Computed values

Formula  Space group  Case  measured  Theory  Remark  Calculated band gap [eV]
FeHf2PtSb2  I-42d  +2.4% biaxial strain in the (001) plane  -  DFT (PBEsol)  -  1.0
Al3CoNi2Ru2  R3m  +3% uniaxial strain along [1-100], other dimensions held  -  DFT (PBEsol)  -  0.0
SSeW  P3m1  -0.75% biaxial strain in the (0001) plane  SSeW (R3m): optical gap = 1.77 eV (film, 1 layer, 295 K, micro-photoluminescence peak)  GFN1-xTB (tight binding)  doubtful: it relaxed to a cell whose proportions differ from the given one's by over 8%  1.1
cubic perovskite KNbO3  -  at 4 GPa  -  DFT (PBEsol)  -  1.6
Cd3PbSeTe3  Pmm2  +1% biaxial strain in the (001) plane  -  DFT (PBEsol)  -  1.0
B20 CoGe  P213  -  band gap = 0 eV (metallic, no gap)  sX-LDA  -  0.0
C8H8Br4  P21/c  +2.25% biaxial strain in the (001) plane  -  TPSSh  -  4.3
Au5Mo  P2/m  -1.6% biaxial strain in the (001) plane  -  HSE06 hybrid DFT  -  0.0
As4Cd2InV  I-4  -0.75% biaxial strain in the (001) plane  -  DFT (PBEsol)  -  0.0
Hf4Mn5Y  P4/mmm  -  -  DFT (PBEsol)  -  0.0
C12H12S4  P21/c  at 2 GPa  -  DD-RSH-CAM  -  2.9
AlSb  Cm  -  AlSb (F-43m): band gap = 1.6 eV  HSE06 hybrid DFT  -  0.0
AlInN4Sc2  P4mm  -  -  r²SCAN0  -  2.3
CH7P7O4  Pc  at 4.5 GPa  -  HSEsol  -  1.7
C10H7N3  P-1  +1.2% biaxial strain in the (010) plane  -  r²SCAN+D3(BJ)  -  2.4
Al3AsGaP3  R3m  -  -  HSE06 hybrid DFT  -  2.0